Computed values

compound, symmetry, system, method, remark, result, experiment
K3S2O, "P3, no. 143", "biaxial ε∥ = -0.8%, (0001) plane", DFT-PBE, doubtful, hole eff. mass (directional harmonic avg.) 3.709 m₀, -
GeSi2O6, C222, at 9 GPa, DFT-r2SCAN, doubtful, hole eff. mass (directional harmonic avg.) 2.381 m₀, -
ScBCO, -, "nanosheet, at the lattice parameters of InBCO", DFT-PBE, -, hole eff. mass (directional harmonic avg.) 0.402 m₀, -
ordered Sr0.5Ca0.5TiO3, "I-42m, no. 121", applied [100]–[001] shear of +4.5%, vdW-DF2, doubtful, hole eff. mass (directional harmonic avg.) 2.354 m₀, -
Pb3SeO6, "Cmcm, no. 63", at the lattice parameters of Pb3SO6, r²SCAN+rVV10, doubtful, hole eff. mass (directional harmonic avg.) 2.622 m₀, -
Al5GaSb6, "Cm, no. 8", -, DFT-PBEsol, -, hole eff. mass (directional harmonic avg.) 0.146 m₀, -
GaAlN2, P3m1, -, revPBE+D3(BJ), -, hole eff. mass (directional harmonic avg.) 0.687 m₀, -
aktashite (Hg3Cu6As4S12), -, uniaxially strained by -3% along [0001], DFT-PBEsol, -, hole eff. mass (directional harmonic avg.) 0.217 m₀; strain energy Es 4.813 meV per atom; uniaxial tensile stress (negative in compression) -2.554 GPa, -
orthorhombic perovskite TiBaO3, -, uniaxially strained by +3% along [010], PBEsol+U, -, hole eff. mass (directional harmonic avg.) 1.245 m₀, -
TaBiPb2O6, "Amm2, no. 38", -, DFT (LDA), -, hole eff. mass (directional harmonic avg.) 0.617 m₀, -
CaSrNCl, "R3m, no. 160", -, PBE+D3, doubtful, hole eff. mass (directional harmonic avg.) 2.626 m₀, -
Be2KBO3F2, "R32, no. 155", under 20 GPa pressure, DFT-PBEsol, -, hole eff. mass (directional harmonic avg.) 2.070 m₀, -
2H-ZnS, -, -, DFT (LDA), -, hole eff. mass (directional harmonic avg.) 0.455 m₀, "hole mass 0.49 m_e (in the basal plane, top)"
YInO3, "P3m1, no. 156", -, revPBE, -, hole eff. mass (directional harmonic avg.) 0.923 m₀, -
CSiO4, F-43m, -, DFT-PBEsol, doubtful, hole eff. mass (directional harmonic avg.) 1.411 m₀, -
Zn7S4Se3, "R3m, no. 160", "biaxial ε∥ = +1.6%, (0001) plane", mBJ, -, hole eff. mass (directional harmonic avg.) 0.591 m₀, -